Calculated properties

| Compound | Symmetry | System | Method | Remark | Result | experiment |
|---|---|---|---|---|---|---|
| Sr2MnWO6 | P21/c | - | HSE06 hybrid DFT | not the ground state | d_min(W–first shell) 1.914 Å; longest W bond length in the first coordination shell 1.917 Å | - |
| Sr2RhZn | P21/m | - | r2SCAN meta-GGA | - | volumetric mass density 5.038 g/cm³; average nearest-neighbor distance 2.842 Å; a-axis lattice constant 6.280 Å; lattice parameter b 4.314 Å; unit-cell parameter c 8.888 Å; β (conventional cell) 109.9 ° | - |
| gadolinium copper oxide | #139 | at 2 GPa | DFT (PBEsol) | - | calculated energy gap 0.00 eV | Gd2CuO4 (I4/mmm) at ambient pressure: band gap = 1.41 eV (powder, diffuse reflectance) |
| AlIr6Zr | #123 | - | r2SCAN meta-GGA | - | volumetric mass density 17.85 g/cm³; average nearest-neighbor distance 2.711 Å; a-axis lattice constant 3.920 Å; unit-cell parameter c 7.698 Å; average distance from the Ir site to its 12 nearest neighbors 2.755 Å | - |
| Nb3TiSi2Sn2 | #187 | - | r2SCAN meta-GGA | - | V/N 19.1 Å³/atom | - |
| dimanganese boride | #140 | +3% biaxial strain in the (001) plane, other dimensions held | r²SCAN+rVV10 | - | density of states within about 0.2 eV of the Fermi energy 0.840 states/eV per atom | - |
| alpha-cristobalite GeO2 | P41212 | -0.8% uniaxial strain along [110] | DFT (PBEsol) | - | calculated smallest direct gap 3.377 eV | unstrained GeO2 (rutile, P42/mnm): band gap = 4.68 eV |
| AsInS2 | #160 | - | DFT (PBEsol) | - | V/N 21.7 Å³/atom | - |
| Ni2Rb3F9 | #194 | - | PBE+U | - | maximum local spin moment 2.290 μB | - |
| Ag3AsSe4 | #215 | - | PET-MAD-S 1.6 (machine-learned potential) | without LO-TO splitting | ω_max(Γ) 238 cm⁻¹ | - |
| C8H8N2O2 | C2/c | - | HSE06+D3(BJ) | - | calculated smallest direct gap 3.738 eV | - |
| CrV2TiC4 | #160 | -0.75% biaxial strain in the (0001) plane | DFT (PBEsol) | - | V/N 8.8 Å³/atom | - |
| FePdPtAu5 | Pmm2 | - | r2SCAN meta-GGA | not the ground state; without LO-TO splitting | ω_max(Γ) 179 cm⁻¹ | - |
| Ni2Co2PdSi10 | #160 | at 3 GPa | r2SCAN meta-GGA | - | a-axis lattice constant 3.785 Å; unit-cell parameter c 47.35 Å; volumetric mass density 5.280 g/cm³; average nearest-neighbor distance 2.281 Å; average distance from the Pd site to its 8 nearest neighbors 2.450 Å | - |
| β-cesium lead tribromide | - | -1.2% biaxial strain in the (001) plane | DFT (PBEsol) | - | m_e* 0.22 m_0 | - |
| NiLiNa2H6 | #225 | - | DFT-LDA | - | compression modulus 45 GPa | - |
| PtNbS4 | #10 | - | rev-vdW-DF2 | - | V/N 19.5 Å³/atom | - |
| Pt4CoFe3 | #123 | - | SevenNet-l3i5 (machine-learned potential) | - | V/N 13.8 Å³/atom | - |
| TiZr3Sb2As2 | #187 | P3m1 order with 15% unlike pairs | r2SCAN meta-GGA | doubtful: a label or description may not fit the structure that was computed | density of states within about 0.4 eV of the Fermi energy 0.372 states/eV per atom; total energy with respect to the P3m1 configuration with 20% unlike-atom pairs 0.976 meV per atom | - |
| GaCdSc | #187 | - | MACE-MPA-0 (machine-learned potential) | - | V/N 20.0 Å³/atom | - |
| TaCrMg2N4 | #10 | +0.75% uniaxial strain along [100] | DFT (PBEsol) | - | maximum local spin moment 2.424 μB; E_strain 0.660 meV per atom; uniaxial stress σ (positive in tension) 3.036 GPa | - |
| Ni5In3 | Cmmm | +1.6% biaxial strain in the (010) plane | r2SCAN meta-GGA | doubtful | a-axis lattice constant 7.091 Å | - |
| A15 AlMo3 | #223 | +2% uniaxial strain along [111] | MACE-MPA-0 (machine-learned potential) | - | E_strain 4.078 meV per atom; uniaxial stress σ (positive in tension) 4.236 GPa | - |
| PdSn3 | Pmmn | - | PET-OMat-S (machine-learned potential) | doubtful: it relaxed to a cell whose proportions differ from the given one's by over 8% | V/N 24.2 Å³/atom | PdSn3 (Cmce): volume = 22.45 Å³/atom (diffraction) |